First-principles data

## Re2SeTe3 (space group P21/m)
rev-vdW-DF2 results
N(E) within ~0.4 eV of E_F: 0.535 states/eV per atom

## rhombohedral KNbO3 (space group R3m)
MACE-MPA-0 (machine-learned potential) results
arithmetic mean of the Voigt and Reuss shear moduli: 29.19 GPa
Hill Young's modulus E_H: 79.45 GPa
c11: 177.6 GPa
c12: 67.24 GPa
c13: 44.93 GPa
c33: 187.8 GPa

## NbWMo2S8 (space group P3m1), +2.25% biaxial strain in the (0001) plane
GFN1-xTB (tight binding) results
remark: doubtful: the average over energy may be far from the value at the Fermi level itself, and can even change the other way
N(E) within ~0.4 eV of E_F: 0.247 states/eV per atom

## Ba6FIn2N (space group Fm-3m, No. 225), -2.4% uniaxial strain along [001]
DFT (PBEsol) results
mass density: 5.465 g/cm³
mean NN distance: 2.904 angstrom
shortest Ba–neighbor distance in the first coordination shell: 2.626 angstrom
longest Ba–neighbour distance in the first coordination sphere: 2.872 angstrom
mean transverse normal strain: 0.830 %

## Co2GaLiO4 (space group C2/m, No. 12), +3% biaxial strain in the (001) plane, other dimensions held
r2SCAN meta-GGA results
strain energy: 17.20 meV atom⁻¹
average in-plane stress (σ_xx + σ_yy)/2 (tensile > 0): 8.636 GPa

## wurtzite InP (space group P63mc)
GW (G₀W₀@PBE) results
calculated band-gap energy: 0.96 eV
observed: InP (P63mc): band gap 1.42 eV (nanostructure, 300 K, photoluminescence)

## S2SeZn3 (space group I-4m2, No. 119)
DFT (PBE) results
V/N: 21.4 Å³ per atom

## SnGeSb4Te8 (space group C2/m), +2% biaxial strain in the (100) plane
DFT-LDA results
remark: doubtful: the gap is so narrow that the bands may be crossed or inverted
calculated band-gap energy: 0.07 eV